First-principles data

[SevenNet-0 (machine-learned potential)] SrMoTeO6 [P312]: volume = 15.0 Å³/atom
[DFT (LDA)] NaCl-type GaN, biaxially strained by -0.75% in the (110) plane: volume = 9.1 Å³/atom; vs measured: unstrained GaN (P63mc): volume = 11.52 Å³/atom (diffraction)